formula & space group & system & theory & remark & result & experiment \\
\hline
LaO$_{3}$Sc & Pnma & cell parameters taken from LaLuO$_{3}$ & r2SCAN & - & electron effective mass m* 1.46 m_e & - \\
1T-S$_{2}$Ti & - & +2% (0001) biaxial strain & GFN1-xTB (tight binding) & doubtful: it relaxed to a cell whose proportions differ from the given one's by over 8% & mean atomic volume 17.8 Å³/atom & unstrained S2Ti (P-3m1): volume 18.96 Å³/atom (diffraction) \\
C$_{2}$NbTa & P$\bar{6}$ & P = 2.5 GPa & PBE & - & mean atomic volume 12.1 Å³/atom & - \\
AlBiLaO$_{6}$Sc & R3 & [1$\bar{1}$00] axis strained uniaxially by -1.2% & PET-OMAD-S (machine-learned potential) & - & strain energy E$_{s}$ 0.771 meV per atom; uniaxial stress (tension positive) -1.400 GPa & - \\
cubic CsGeI$_{3}$ & Pm$\bar{3}$m & - & PBEsol & - & calculated direct gap E$_{g}$,dir 0.289 eV & CsGeI3 (R3m): band gap 1.63 eV \\
BiLaO$_{6}$Sc$_{2}$ & P3m1 & P = 5 GPa & LDA & - & calculated direct gap E$_{g}$,dir 2.020 eV & - \\
Fe$_{3}$Nd$_{3}$Sb$_{7}$ & P6$_{3}$/m & - & PBE & - & mean atomic volume 24.8 Å³/atom & - \\
Cd$_{2}$SSe & P3m1 & +3% (11$\bar{2}$0) biaxial strain & PBEsol & - & strain energy E$_{s}$ 10.89 meV per atom; direction-averaged in-plane stress σ$_{ip}$ (positive for tension) 2.371 GPa & - \\
InGaTe2 & - & sheet & PBE & doubtful & ionization energy 5.04 eV & - \\
CaCs$_{5}$P$_{3}$Sr & I$\bar{4}$m2 & - & PET-OMat-S+D3(BJ) (machine-learned potential) & - & modulus of rigidity (Hill average) 11.06 GPa; Hill-averaged Young's modulus 28.24 GPa; c$_{11}$ 34.48 GPa; c$_{12}$ 19.97 GPa; c$_{13}$ 11.38 GPa; c$_{33}$ 36.28 GPa & - \\
CrHf$_{4}$Si & P4/mcc & - & PBE & - & maximum local spin moment 0.000 Bohr magnetons & - \\
KO$_{3}$Pd$_{2}$ & R$\bar{3}$m & - & PBE & - & lattice constant a 6.229 Å; cell parameter along the c axis 18.56 Å; crystal density 4.793 g/cc; nearest-neighbor distance averaged over all atoms 2.163 Å; shortest K–neighbor distance in the first coordination shell 2.695 Å; maximum first-shell K–neighbour separation r$_{max}$ 2.818 Å & a = 6.073, c = 18.777 Å (powder X-ray diffraction) \\